| compound | space group | case | functional | result | expt. |
|---|---|---|---|---|---|
| Cs2AgSbCl6 double perovskite | Fm-3m | on the r2SCAN+rVV10 structure | B3LYP | calculated band-gap energy 2.52 eV | - |
| B1 LiBr | - | - | B3LYP | ε∞ 3.12 | electronic permittivity = 3.2 (square of refractive index) |
| sapphire (Al2O3) | - | - | r²SCAN0 | cell volume per atom 8.3 Å^3/atom | volume = 8.50 Å³/atom (diffraction) |
| AlV2C MAX phase | P63/mmc, hexagonal | - | rVV10 | aggregate shear modulus 130 GPa; E (polycrystalline average) 311 GPa; ν (polycrystalline) 0.200; second-order elastic constant C11 328 GPa; second-order elastic constant C12 75.7 GPa; second-order elastic constant C13 107 GPa | shear modulus = 116 GPa (polycrystal, ultrasonic speeds of sound), Young's modulus = 235 GPa, Poisson's ratio = 0.2 (211 MAX phase) |
| CsVO3 | Pbcm | - | r²SCAN+D4 | cell volume per atom 19.1 Å^3/atom | volume = 19.11 Å³/atom (diffraction) |
| dwornikite (NiSO4·H2O) | - | - | r²SCAN+rVV10 | E_f -1.37 eV atom⁻¹ | - |
| Fe3Si | Fm-3m | - | rev-vdW-DF2 | a 5.571 Å | a = 5.65 Å (D0_3, powder XRD) |
| defect chalcopyrite Ga2ZnS4 | - | - | vdW-DF3-opt2 | E_f -0.78 eV atom⁻¹ | - |
| diopside (CaMgSi2O6) | C2/c | - | DFT-PBE | total (electronic + ionic) dielectric constant 8.8 | static permittivity = 10 (diopside) |
| aragonite CaCO3 | Pnma, orthorhombic | - | r²SCAN+rVV10 | E_f -2.48 eV atom⁻¹ | formation enthalpy = -1207.1 kJ/mol (aragonite) |
| TlSe-type InTlSe2 | - | on the r2SCAN+rVV10 structure | r²SCAN+rVV10 with independent particles and HSE06's gap, where absorption reaches 1 per μm | calculated optical gap E_opt 2.26 eV | band gap = 1.21 eV (single crystal, indirect) |
| rock salt CaTe | - | - | DFT (r2SCAN) | bulk modulus 40 GPa | bulk modulus = 41.8 GPa (rocksalt) |